DFT results

Experiment gives AlLiO6Si2 (C2/c) a volume of 9.74 Å³/atom (diffraction). Calculations on alpha-spodumene (AlLiO<sub>6</sub>Si<sub>2</sub>) with vdW-DF2 yield an average volume per atom of 10.3 Å³ per atom.

With vdW-DF2, we obtain for CrP<sub>4</sub> (C2/c, #15) an average volume per atom of 17.2 Å³ per atom.

Measurements on CsH2O4P (P21/m) find a volume of 14.67 Å³/atom (diffraction). With r²SCAN+D4, we obtain for CsH<sub>2</sub>O<sub>4</sub>P (P2<sub>1</sub>/m, #11) an average volume per atom of 14.2 Å³ per atom.

In experiments on SeZn (F-43m), the volume is 22.76 Å³/atom (diffraction). With r²SCAN+rVV10, we obtain for zinc-blende SeZn (F-43m, #216) an average volume per atom of 22.4 Å³ per atom.

Calculations on hexagonal CrH (P6<sub>3</sub>/mmc, #194) with revTPSS yield an average volume per atom of 6.6 Å³ per atom.

Measurements on La2O2S (P-3m1) find a volume of 19.70 Å³/atom (diffraction). Calculations on hexagonal La2O2S (P-3m1) with revTPSS yield an average volume per atom of 19.7 Å³ per atom.

When NU (Fm-3m) is measured, the volume is 14.62 Å³/atom (diffraction). Calculations on NU (Fm-3m, #225) with LAK yield an average volume per atom of 15.4 Å³ per atom.

In experiments on RuAs2 (Pnnm), the volume is 16.61 Å³/atom (diffraction). With HSE06+D3, we obtain for marcasite-type RuAs2 (Pnnm) an average volume per atom of 15.9 Å³ per atom.

In experiments on KH (Fm-3m), the volume is 23.15 Å³/atom (diffraction). Calculations on KH (Fm-3m) with r²SCANh yield an average volume per atom of 22.6 Å³ per atom.

As measured, P4Ru (P-1) has a volume of 15.44 Å³/atom (diffraction). With PBE, we obtain for β-P<sub>4</sub>Ru (P-1, #2) an average volume per atom of 15.8 Å³ per atom.

Measurements on ILiO3 (P63) find a volume of 13.44 Å³/atom (diffraction). Calculations on ILiO<sub>3</sub> (P6<sub>3</sub>, #173) with BLYP yield an average volume per atom of 14.9 Å³ per atom.

Experiment gives Cl3V (R-3) a volume of 22.62 Å³/atom (diffraction). Calculations on Cl<sub>3</sub>V (R-3, #148) with rVV10 yield an average volume per atom of 22.3 Å³ per atom.

Measurements on Bi12O20Si (I23) find a volume of 15.63 Å³/atom (diffraction). With r2SCAN, we obtain for sillenite-type Bi<sub>12</sub>O<sub>20</sub>Si an average volume per atom of 15.8 Å³ per atom.

In the lab, ZnAs (Pbca) shows a volume of 19.49 Å³/atom (300 K, diffraction). With AM05, we obtain for ZnAs (Pbca) an average volume per atom of 19.1 Å³ per atom.

Experimentally, P2Se6Sn2 (P21/c) has a volume of 25.23 Å³/atom (diffraction). With PBE, we obtain for P<sub>2</sub>Se<sub>6</sub>Sn<sub>2</sub> (P2<sub>1</sub>/c, #14) an average volume per atom of 27.2 Å³ per atom.

Experiment gives CaFeO6Si2 (C2/c) a volume of 11.35 Å³/atom (diffraction). Calculations on hedenbergite (CaFeO<sub>6</sub>Si<sub>2</sub>) with BLYP yield an average volume per atom of 11.8 Å³ per atom.

Experimentally, Cl4OW (I4) has a volume of 23.94 Å³/atom (diffraction). Calculations on Cl<sub>4</sub>OW (I4, #79) with revPBE+D3 (remark: D3 may have made this false) yield an average volume per atom of 23.2 Å³ per atom.

Experimentally, STl (I4/mcm) has a volume of 25.76 Å³/atom (diffraction). Calculations on tetragonal STl (I4/mcm, #140) with HSE06 yield an average volume per atom of 27.1 Å³ per atom.

Experiment gives KTiO(AsO4) (Pna21) a volume of 14.43 Å³/atom (293 K, diffraction). With HSEsol, we obtain for KTiO(AsO4) (Pna21) an average volume per atom of 14.2 Å³ per atom.

Measurements on LaRu2 (Fd-3m) find a volume of 19.05 Å³/atom (diffraction). Calculations on C15 LaRu<sub>2</sub> (Fd-3m, #227) with LAK yield an average volume per atom of 20.6 Å³ per atom.

Experimentally, CsI (Pm-3m) has a volume of 47.62 Å³/atom (diffraction). With PET-MAD (a learned potential that was trained on r²SCAN), at its own relaxed structure and not DFT's, we obtain for CsCl-type CsI (Pm-3m, #221) an average volume per atom of 48.6 Å³ per atom.

As measured, InLiS2 (Pna21) has a volume of 22.43 Å³/atom (diffraction). With r2SCAN, we obtain for β-NaFeO2-type InLiS<sub>2</sub> an average volume per atom of 22.9 Å³ per atom.

Calculations on CdCl2-type NiI2 (R-3m) with revPBE+D3 (remark: D3 may have made this false) yield an average volume per atom of 27.0 Å³ per atom.

In the lab, TiOBr (Pmmn) shows a volume of 18.77 Å³/atom (diffraction). Calculations on TiOBr (Pmmn) with vdW-DF-cx yield an average volume per atom of 17.8 Å³ per atom.

Measurements on PtSc (Pm-3m) find a volume of 17.45 Å³/atom (diffraction). With r²SCAN+D4, we obtain for B2 PtSc (Pm-3m, #221) an average volume per atom of 17.6 Å³ per atom.

In experiments on BaO2 (I4/mmm), the volume is 16.33 Å³/atom (diffraction). With PBE, we obtain for tetragonal BaO<sub>2</sub> (I4/mmm, #139) an average volume per atom of 17.0 Å³ per atom.

With BLYP, we obtain for K2Mg(CO3)2 (R-3m) an average volume per atom of 13.1 Å³ per atom.

Calculations on Pd2HfGa (Fm-3m) with PBEsol yield an average volume per atom of 15.9 Å³ per atom.

In the lab, Ce1 Ru2 Si2 (I4/mmm) shows a volume of 17.15 Å³/atom (diffraction). With MS2, we obtain for Ce1 Ru2 Si2 (I4/mmm, No. 139) an average volume per atom of 16.8 Å³ per atom.

Calculations on AlAu<sub>2</sub>Hf (Fm-3m, #225) with PBE yield an average volume per atom of 18.1 Å³ per atom.

Calculations on Ir<sub>3</sub>La (R-3m, #166) with r²SCAN+rVV10 yield an average volume per atom of 18.3 Å³ per atom.

In experiments on MnB (Pnma), the volume is 8.59 Å³/atom (300 K, diffraction). Calculations on FeB-type MnB (Pnma) with MACE-MPA-0 (a learned potential that was trained on PBE), at its own relaxed structure and not DFT's yield an average volume per atom of 8.0 Å³ per atom.